Computed values

compound; symmetry; case; method; remark; result; observed
Cu2CdSnSe4; I-4; on the lattice of Cu2ZnSnSe4; SCAN0; -; computed band gap Eg 1.40 eV; unstrained Cu2CdSnSe4 (I-42m): band gap = 0.89 eV
MgZnSn2As4; Ama2; -; WC; doubtful: it includes the strain energy of another functional's geometry; energy per atom referenced to the I-4 atomic arrangement 27.96 meV per atom; -
In4Hf2GeO12; P1; -; GGA-PBEsol; -; formation enthalpy -2.26 eV/atom; -
MgHF; I4_1md; -; PET-MAD-S 1.6 (machine-learned potential); -; formation enthalpy -2.02 eV/atom; -
SbSO; I4/mmm; -; MACE-MPA-0 (machine-learned potential); -; formation enthalpy -0.80 eV/atom; -
Bi2Te3; P-3m1; +2% biaxial strain in the (0001) plane; mBEEF; -; electron band mass 0.13 m_e; unstrained Bi2Te3 (tetradymite, R-3m): electron mass = 0.58 m_e (density-of-states)
BeZrIrAl; F-43m; -; rSCAN; -; electron band mass 1.30 m_e; -
LaGe4C4; P-6m2; -; SCAN; doubtful: it includes the strain energy of another functional's geometry; formation enthalpy 0.74 eV/atom; -
Cs3SeO4F; I4/mcm; -; r²SCAN; -; formation enthalpy -1.88 eV/atom; -
CuAuSn8; C222; -0.8% biaxial strain in the (010) plane; r²SCAN; -; "cell length a 6.357 Å; length of lattice vector b 12.09 Å; cell length c 6.383 Å; volumetric mass density 8.193 g/cm^3; average nearest-neighbor distance 2.791 Å; d_min(Au–first shell) 2.882 Å"; -
Ti2Co3Ni2Al3; P4mm; +4.5% uniaxial strain along [100], other dimensions held; GGA-PBEsol; -; "density of electronic states g(E) within roughly 0.2 eV on either side of the Fermi level 0.753 states/eV per atom; largest local magnetic moment (spin contribution) 0.565 Bohr magnetons; E_strain 14.22 meV per atom; uniaxial stress (+ tensile, − compressive) 8.760 GPa"; -
Ba3SiS4O; R3m; -; r2SCAN+SOC; -; cell volume per atom 28.1 Å^3/atom; -
Ti4SnC2Se; P-6m2; at 5 GPa; PBEsol+DMFT; -; "largest persistent d-electron local moment in the paramagnet 0.061 Bohr magnetons; largest instantaneous d-electron local moment 1.575 Bohr magnetons; quasiparticle mass enhancement 1.113"; -
AuIn2; Pnma; +2% biaxial strain in the (010) plane; PET-MAD-S 1.6 (machine-learned potential); -; "E_strain 3.695 meV per atom; mean biaxial stress (tension positive) 1.228 GPa"; -
Ba2Au6In; Fm-3m; -; r²SCAN; doubtful; density of electronic states g(E) within roughly 0.2 eV on either side of the Fermi level 0.237 states/eV per atom; -
Cd2SiO4; I4/mmm; on the lattice of Ca2SiO4; GGA-PBEsol; -; "C33 295.3 GPa; C44 68.87 GPa; Voigt-Reuss-Hill Poisson ratio ν_VRH 0.333; longitudinal sound velocity vl (polycrystalline) 6.311 km s⁻¹; transverse wave speed cT in a polycrystalline solid 3.160 km s⁻¹; elastic-constant Debye temperature TD 481.0 K"; -